DFT results

D03 Fe3Ga (Fm-3m) / AM05 / c33: 246 GPa / c44: 158 GPa / c66: 158 GPa
monoclinic gallium oxide / BLYP / c33: 300 GPa / c44: 32.8 GPa / c66: 88.6 GPa
permingeatite (Cu3SbSe4) / vdW-DF3-opt2 / c33: 78.0 GPa / c44: 26.7 GPa / c66: 24.2 GPa
hcp hafnium (P63/mmc) / optB88-vdW / c33: 199 GPa / c44: 49.4 GPa / c66: 55.1 GPa [expt.: C33 197 GPa (hcp, single crystal), C44 55.7 GPa (hcp, 298 K), C66 57.2 GPa (hcp, single crystal, 73 K, contains 4.1 mass% Zr)]
titanite-type CaSi2O5 (C2/c) / MS2 / c33: 372 GPa / c44: 24.4 GPa / c66: 94.1 GPa
bixbyite indium oxide (Ia-3) / vdW-DF3-opt2 / c33: 230 GPa / c44: 58.6 GPa / c66: 58.6 GPa
NaCl-type terbium nitride / PBE+D3 / c33: 354 GPa / c44: 119 GPa / c66: 119 GPa
TmZn (Pm-3m) / revTPSS / c33: 104 GPa / c44: 55.5 GPa / c66: 55.5 GPa [expt.: C44 52.2 GPa (300 K)]
AlB2-type zirconium diboride / rVV10 / c33: 415 GPa / c44: 245 GPa / c66: 246 GPa [expt.: C33 436.1 GPa (single crystal, 300 K), C44 247.5 GPa (single crystal, 300 K), C66 255.4 GPa (single crystal, 300 K, rectangular parallelepiped resonance)]
fluorite thorium dioxide / BLYP / c33: 336 GPa / c44: 63.5 GPa / c66: 63.5 GPa [expt.: C44 79.7 GPa (cubic, single crystal, 298 K)]
bismuth manganese oxide (BiMn2O5) (Pbam) / r²SCAN+D4 / c33: 295 GPa / c44: 85.4 GPa / c66: 72.9 GPa
L10 NbIr / vdW-DF3-opt2 / c33: 459 GPa / c44: 139 GPa / c66: 49.7 GPa